Simulation summary

crystal; symmetry; system; experiment; theory; remark; top zone-centre optical mode [cm^-1]
cubic MgPb2TeO6; -; +1.5% biaxial strain in the (001) plane; unstrained MgPb2TeO6 (Fm-3m): highest zone-centre phonon = 761 cm⁻¹ (powder, Raman); DFT (PBEsol); without LO-TO splitting; 743
GaAl3B2N6; P3m1; -; -; PET-MAD-S 1.6 (machine-learned potential); without LO-TO splitting; 1194